SrMn$_{2}$As$_{2}$ (P$\bar{3}$m1, trigonal) was studied in r²SCAN0, where its volume equals 24 Å³ per atom. Experiment gives CuSO4 (Pnma) a volume of 11.36 Å³/atom (diffraction). cupric sulfate (Pnma, orthorhombic) was studied in optB86b-vdW, where its volume equals 11 Å³ per atom. Within B3LYP, dilead trioxide (P2$_{1}$/c, monoclinic) is found to have a computed least direct gap of 2.52 eV. Experimentally, CuAlSe2 (I-42d) has a band gap of 2.67 eV (chalcopyrite, 298 K). chalcopyrite copper aluminum selenide (geometry optimized with r2SCAN) was studied in PBE0, where its computed band gap equals 2.9 eV. Within BLYP, terbium manganite (Pnma, orthorhombic) (remark: in its own antiferromagnetic order; 4f moments left out) is found to have a net magnetic moment of 0.0 μB per atom. Experimentally, Pr2O3 (P-3m1) has an optical gap of 3.9 eV (at an unstated temperature, on a single crystal). Within DFT-HSE06, hexagonal dipraseodymium trioxide (geometry optimized with r2SCAN) (remark: 4f levels left out) is found to have a computed band gap of 5.2 eV. Measurements on ScPt (Pm-3m) find a formation enthalpy of -209.6 kJ/mol, or -1.086 eV/atom. Within BLYP, B2 ScPt (Pm-3m) is found to have a formation energy of -1.3 eV per atom. rhenium tetraboride (P6$_{3}$/mmc, hexagonal) was studied in DFT-r2SCAN, where its elastic constant C44 equals 190 GPa. sulvanite-type copper niobium sulfide was studied in DFT-PBEsol, where its formation energy equals -0.6 eV per atom. Measurements on CeTe3 (Cmcm) find b = 26.02 Å (single crystal, X-ray diffraction, on the paper's own axes). Within DFT-PBE, cerium tritelluride (Cmcm, orthorhombic) is found to have a lattice constant a of 4.417 Å, a lattice constant b of 27.145 Å and a lattice constant c of 4.429 Å. trirutile-type nickel tantalate was studied in r²SCAN+rVV10 (remark: in its own antiferromagnetic order), where its net magnetic moment equals 0.0 μB per atom. Experiment gives CsVO3 (Pbcm) an optical gap of 3.4 eV (approximate absorption edge). Within CAM-B3LYP, cesium vanadium trioxide (Pbcm, orthorhombic) (geometry optimized with r2SCAN) is found to have a computed band gap of 7.9 eV. Within rVV10, KEuSiS$_{4}$ (P2$_{1}$, monoclinic) is found to have a lattice constant a of 6.591 Å, a lattice constant b of 6.619 Å, a lattice constant c of 8.535 Å and a cell angle β of 108.07 degrees. double perovskite barium magnesium tungstate (Fm$\bar{3}$m, cubic) was studied in revPBE, where its electronic permittivity equals 4.46. Experiment gives FeAl (Pm-3m) a volume of 12.32 Å³/atom (diffraction). iron monoaluminide (Pm$\bar{3}$m, cubic) was studied in rVV10, where its volume equals 12 Å³ per atom. In the lab, Na2S (Fm-3m) shows a volume of 23.39 Å³/atom (diffraction). antifluorite sodium monosulfide was studied in vdW-DF2, where its volume equals 24 Å³ per atom.